Computed values

At the Boltzmann equation in r2SCAN, with C's mass set to 3 level, Sc4C3 (I-43d, no. 220) (temperature: 300, grain: 50, mass of: C, mass: 3.0) shows an off-diagonal share of the phonon thermal conductivity at 300 K from r2SCAN Boltzmann transport with one atomic species assigned a different mass of 3.79 %, a four-phonon scattering fraction for heat-carrying modes at 300 K from the Boltzmann transport equation with r2SCAN and an altered atomic mass for one element of 11.8 %, a κ-weighted median phonon MFP at 300 K with mass substitution on one element (Boltzmann transport, r2SCAN meta-GGA) of 29.4 nm, an a-axis lattice thermal conductivity κ_lat at 300 K with mass substitution on one element (r2SCAN, phonon BTE) of 20.91 W m⁻¹ K⁻¹, a b-axis lattice thermal conductivity at 300 K (BTE, r2SCAN) with the atomic mass of one element changed of 20.91 W m⁻¹ K⁻¹ and a c-axis lattice thermal conductivity at 300 K from the Boltzmann transport equation in r2SCAN with the atomic mass of one element altered of 20.91 W m⁻¹ K⁻¹.
At the r2SCAN meta-GGA level, the Ta6Mo (401) surface (C2/m, no. 12) shows a surface energy γ of 2.7 J/m².
At the r2SCAN meta-GGA level, orthorhombic perovskite YGaO3 shows a density of 6.25 g/cc, a decomposition energy (negative if stable) of 31 meV atom⁻¹ and an atomization energy per atom of 6.10 eV atom⁻¹.
At the r2SCAN+rVV10 level, CdBiAs (R3m, no. 160) shows a G-modulus of 16 GPa and an E-modulus of 44 GPa.
At the r2SCAN+rVV10 level, ordered PbTe0.5Se0.5 (R-3m, no. 166) shows a bulk modulus B0 of 49 GPa.
According to r2SCAN meta-GGA, the Tm2CdGe2 (110) surface (P4/mbm, no. 127) has an E_vac − EF of 3.8 eV.
According to r2SCAN meta-GGA, BiNb2O6F (Imma, no. 74) has a magnetic moment per atom of 0.0 Bohr magnetons per atom.
At the Boltzmann equation in r2SCAN level, olivine-type Fe2SiSe4 (remark: without scattering by spins) shows an anisotropy factor κ_lat(max)/κ_lat(min) at T = 300 K from the BTE with the r2SCAN meta-GGA of 1.81, a lattice thermal conductivity along the least conductive direction at 300 K (BTE, r2SCAN) of 1.50 W m⁻¹ K⁻¹, an average lattice thermal conductivity at 300 K from the Boltzmann transport equation with r2SCAN of 2.13 W m⁻¹ K⁻¹ and a mean phonon thermal conductivity κph at 300 K and 50 nm grain size calculated with the r2SCAN functional of 1.5 W m⁻¹ K⁻¹.
At the r2SCAN meta-GGA level, Y6C3Te2 (C2/m, no. 12) shows a density of 5.30 g/cc, a decomposition energy (negative if stable) of -9 meV atom⁻¹, an atomization energy per atom of 5.65 eV atom⁻¹ and a Fermi-level density of states of 0.30 per eV per atom.
According to r2SCAN+rVV10, the (101) surface of Na2HgPb (Cmcm) has a surface energy γ of 0.5 J/m².
At the r2SCAN meta-GGA level, Aurivillius-phase SrBi2Ta2O9 (Cmc21) shows a bulk modulus B0 of 87 GPa.
At the r2SCAN+DMFT at 600 K with no U on the anions, paramagnetic, at long wavelengths level, Ni2InSbO6 (R3, no. 146) shows a n(ω→0) from DMFT of 2.133.
According to DFT (PBEsol), YGe2 (Cmmm, no. 65) has a magnetic moment per atom of 0.0 Bohr magnetons per atom.
According to evGW0, wurtzite-derived Zn3MoN4 has a computed energy gap of 3.5 eV.
At the r2SCAN+rVV10 level, the Ge2Te3 (10-13) surface (P-31m, no. 162) shows an E_vac − EF of 4.9 eV.
At the r2SCAN meta-GGA level, the (100) surface of Ca4Ni2RuC5 (C2/m) shows an E_vac − EF of 2.5 eV.
According to r2SCAN meta-GGA, Ba2HfO4 (I4/mmm, no. 139) has a r2SCAN Boltzmann-transport lattice thermal conductivity κl along the best-conducting direction at 300 K of 5.12 W m⁻¹ K⁻¹.
At the Boltzmann equation in r2SCAN+rVV10, with Zn's mass set to 46.7 level, ordered Mg0.8Zn0.2S (R3m, no. 160) (temperature: 300, mass of: Zn, mass: 46.7) shows an off-diagonal share of the phonon thermal conductivity at 300 K from r2SCAN Boltzmann transport with one atomic species assigned a different mass of 1.11 %, a four-phonon scattering fraction for heat-carrying modes at 300 K from the Boltzmann transport equation with r2SCAN and an altered atomic mass for one element of 11.0 %, a κ-weighted median phonon MFP at 300 K with mass substitution on one element (Boltzmann transport, r2SCAN meta-GGA) of 60.5 nm, an a-axis lattice thermal conductivity κ_lat at 300 K with mass substitution on one element (r2SCAN, phonon BTE) of 22.74 W m⁻¹ K⁻¹, a b-axis lattice thermal conductivity at 300 K (BTE, r2SCAN) with the atomic mass of one element changed of 22.74 W m⁻¹ K⁻¹ and a c-axis lattice thermal conductivity at 300 K from the Boltzmann transport equation in r2SCAN with the atomic mass of one element altered of 15.44 W m⁻¹ K⁻¹.
At the HSE06 hybrid DFT level, Tl2Hg3Te4 (C2/c, no. 15) shows a computed Eg^dir of 1.31 eV and a computed band gap including spin-orbit coupling of 1.13 eV. Measurements on Tl2Hg3Te4 (C2/c) find an optical gap of 0.9 eV (at an unstated temperature).
According to the Boltzmann equation for a metal (on r2SCAN's electron-phonon coupling, with PBEsol's spin-orbit correction), ordered Ta0.5Nb0.5C (R-3m, no. 166) has an electron MFP at 300 K (r²SCAN, incl. SOC correction if any) of 3.6 nm, a ρph(300 K) from r2SCAN with any SOC correction of 23.18 μΩ cm, a line resistivity at 8 nm linewidth and 300 K (square cross-section, r2SCAN with any spin-orbit coupling correction) of 31.6 μΩ cm, a r2SCAN Drude scattering time τ of electrons at 300 K, including any SOC correction of 4.0 fs, a resistivity anisotropy ρ_max/ρ_min (r2SCAN, with any spin-orbit correction) of 1.14 and a phonon-limited resistivity at 300 K along the most conductive direction (r2SCAN, with any spin-orbit correction) of 22.24 μΩ cm.
According to HSE06 hybrid DFT, MgAl2GeN4 (Pmn21, no. 31) has a ΔHf of -1.1 eV atom⁻¹.
At the r2SCAN with independent particles and G0W0's gap, where absorption reaches 1 per μm level, Ga8SbAs7 (F-43m) shows an optical absorption edge taken at α = 1 μm⁻¹ of 1.03 eV.
According to Meep, on r2SCAN+rVV10, B2 CoAl (Pm-3m) has an extinction ratio of the wire grid at 193 nm of 29.4 dB and a wire-grid transmission for the passed polarisation at 193 nm of 27 %.
According to phonons at Γ and the response to a field (r2SCAN), Cu2ZnSiTe2Se2 (C2) has a static dielectric constant used in AMSET of 11.9 and an effective polar-mode energy Epo of 26 meV.
At the r2SCAN meta-GGA level, CsCuMgS2 (Cmme) shows a magnetic moment per atom of 0.0 Bohr magnetons per atom.
At the r2SCAN meta-GGA level, monoclinic UFeGe (P21/m, no. 11) shows a ratio of the second-largest to the largest principal plasma energy of 0.79, a solar absorptance of a flat surface of 46 %, a visible light transmittance of a film 10 nm thick of 21 %, a plasmonic figure of merit −ε′/ε″ at 633 nm of 0.00, an optical reflectance for 633 nm light of 52 % and a 633 nm reflectivity contrast between light polarizations of 4 points.
At the r2SCAN+DMFT at 600 K with no U on the anions and a fixed double counting level, CoTi2Te4 (C2/m, no. 12) shows a light transmittance τv (metal film, thickness 10 nm, DMFT) of 34 %, a band gap in the paramagnetic state (DMFT optics) of 0.0 eV, an optical spectral weight ratio SW_DMFT/SW_band (0.5 eV cutoff) of 60 %, an absorption coefficient at a wavelength of 5000 nm from dynamical mean-field theory of 15.9 per μm, a R(5000 nm) from DMFT of 73 % and a solar-weighted absorptance of a smooth, flat surface from dynamical mean-field theory of 56.7 %.
At the r2SCAN+rVV10 level, Li3ErI6 (C2, no. 5) (remark: without LO-TO splitting) shows a top zone-centre optical mode of 255 1/cm.
At the phonons at Γ and the response to a field (r2SCAN+rVV10) level, Bi3AsTe6 (R3m) shows an effective polar-mode energy Epo of 15 meV.
According to r2SCAN meta-GGA, the HfIrGe (101) surface (Pnma, no. 62) has an E_vac − EF of 4.0 eV.
According to r2SCAN with independent particles and HSE06's gap, at 589 nm, melilite-type Ba2MgGe2O7 (gap: HSE06, wavelength: 589, thickness: 500) has a sub-direct-gap refractive index n(589 nm) of 1.73 and a double refraction at 589 nm (if that is longer than the direct-gap wavelength) of 0.038.
According to r2SCAN meta-GGA, Sm5Zn (Cmcm, no. 63) (remark: 4f moments left out) has a magnetic moment per atom of 0.0 Bohr magnetons per atom.